Calculated properties

1. Ta3Nb2VN6 in P3: LDA average DOS within approximately ±0.4 eV of the Fermi level 0.166 states/eV per atom, ΔE_mix vs. P-6 TaVN2 and P-6 TaNbN2 5.837 meV/atom
2. 6H-CdI2 in P3m1, 2D slab, 4L: r2SCAN+D4 ionization potential 6.57 eV
3. B6P5N in P31m: GGA-PBE formation energy -0.43 eV/atom
4. Ni2Cu3 in C2/m, (001) surface, 12.0 Å film: GGA-PBE average nearest-neighbour interatomic distance 2.469 Å, z_max − z_min of the slab's atomic positions 10.98 Å, closest atom–atom distance 2.413 Å
5. ordered MnS0.5Se0.5 in R-3m, P replacing Se (P_Se), 1-in-7 replacement: GGA-PBEsol calculated widest gap in the density of states around EF 0.213 eV, calculated highest occupied to lowest unoccupied eigenvalue gap 0.000 eV
6. NbBiCl in P3m1, 2D slab, 3L: r²SCAN (remark: doubtful) electron work function 3.85 eV
7. CoFe (010) in Cmmm, 11.9 Å thick film: GGA-PBEsol average DOS within approximately ±0.2 eV of the Fermi level 0.989 states/eV per atom, spin polarization ratio near the Fermi energy -62.05 %, largest local magnetic moment (spin contribution) 2.777 μB
8. In4GaAs2Sb3 (010) in Cm, 6.7 Å thick film: r²SCAN average nearest-neighbour interatomic distance 2.650 Å, z_max − z_min of the slab's atomic positions 5.207 Å, closest atom–atom distance 2.435 Å
9. Ga3P2Sb in P3m1: HSE06 calculated Eg (direct) 0.617 eV [measured: Ga3P2Sb (alloy, F-43m): band gap = 1.65 eV (film)]
10. SbAs in R3m, neutral Sb vacancy (V_Sb), 32-atom simulation cell, As-rich chemical potentials: LAK (remark: doubtful: it includes the strain energy of another functional's geometry) formation energy 1.14 eV
11. HfZrSn2S8 in Pm, sheet, 2 layers: r2SCAN+D3(BJ)-ATM ionization potential 6.92 eV
12. VCoSi (010) in Pnma, 5.3 Å thick film: LDA calculated bandgap energy 0.00 eV
13. ScHO2 in Cmc21, sheet, 3 layers: rev-vdW-DF2 vertical distance between the top and bottom atoms 19.21 Å, average spacing between neighboring layers 6.490 Å
14. Li3PS4 in I-42m: GGA-PBE a 5.594 Å, lattice constant c 10.22 Å, D_calc 1.869 g cm⁻³, average nearest-neighbour interatomic distance 2.218 Å, mean nearest-neighbour distance of S 2.070 Å
15. hexagonal close-packed Pd (10-10), 19.2 Å thick film: r²SCAN electron work function 5.19 eV [measured: Pd (fcc (A1), Fm-3m): work function = 4.99 eV]
16. SiGe in Cm, (010) surface, 7.9 Å film, hydrogen-capped: GGA-PBEsol ionization potential 4.56 eV
17. cubic InP (110) in F-43m, 4.2 Å thick film: PET-OMat-S (machine-learned potential) E_surf 0.47 J/m2 [measured: surface energy = 0.86 J/m² ((110) face, fracture surface energy)]
18. TaMoN2 in P-6, Nb replacing Mo (Nb_Mo) (site 2 of 3), 1-in-9 replacement: GGA-PBEsol average DOS within approximately ±0.4 eV of the Fermi level 0.475 states/eV per atom
19. 4H-SnS2, 2D slab, 1 monolayer: HSE06@PBE ionization potential 7.32 eV [measured: SnS2 (P-3m1): ionisation energy = 6.44 eV (single crystal, 300 K, slight surface contamination, possible band bending, XPS)]
20. zeta′-Au5Sn, Sb replacing Sn (Sb_Sn), 1-in-4 replacement: MACE-MPA-0 (machine-learned potential) substitution energy E_sub 0.39 eV
21. phenacite-type Ge3N4 (0001), 4.7 Å thick film: HSE06@PBE ionization potential 6.94 eV
22. K2WCl6 in Fm-3m: MS2 (remark: doubtful: it includes the strain energy of another functional's geometry) formation energy -1.40 eV/atom [measured: formation enthalpy = -1380 kJ/mol (single crystal, 298 K)]
23. ordered Sn0.25Si0.75 (010) in Fmm2, H-capped slab of thickness 19.3 Å: GGA-PBEsol ionization potential 4.28 eV
24. ordered Hf0.6Zr0.4N in C2/m: GGA-PBE average DOS within approximately ±0.2 eV of the Fermi level 0.332 states/eV per atom
25. HfW3Al2C2 in P3m1, Hg replacing Al (Hg_Al) (next to 6 Al and 6 W), 1-in-8 replacement: LDA average DOS within approximately ±0.4 eV of the Fermi level 0.432 states/eV per atom
26. SnSi5Ge6 in Cm: GFN1-xTB (tight binding) harmonic average of the effective mass of holes over crystal directions 0.163 m₀
27. α-cristobalite SiO2 (001), 5.3 Å thick film: r²SCAN calculated Eg (direct) 4.054 eV [measured: bulk SiO2 (P42/mnm): optical gap = 8.75 eV (single crystal, 290 K, optical absorption threshold)]
28. α-Ga2O3 (0001), 11.2 Å thick film: MACE-MPA-0 (machine-learned potential) E_surf 0.99 J/m2
29. ZrGeSi4N8 in Pm: LDA (remark: doubtful: it includes the strain energy of another functional's geometry) formation energy -1.14 eV/atom
30. MgO in Fm-3m, (001) surface, 8.4 Å film: PBE0@PBE calculated Eg (direct) 5.861 eV [measured: bulk MgO (rock-salt, Fm-3m): band gap = 7.8 eV (approximate)]
31. tetragonal PdS, neutral Pd vacancy (V_Pd) (site 1 of 3), 32-atom simulation cell, Pd-rich chemical potentials: GGA-PBEsol (remark: doubtful: it includes the strain energy of another functional's geometry) formation energy 2.48 eV
32. ZrSnO4 in I41/amd, (001) surface, 3.4 Å film: LAK calculated bandgap energy 0.93 eV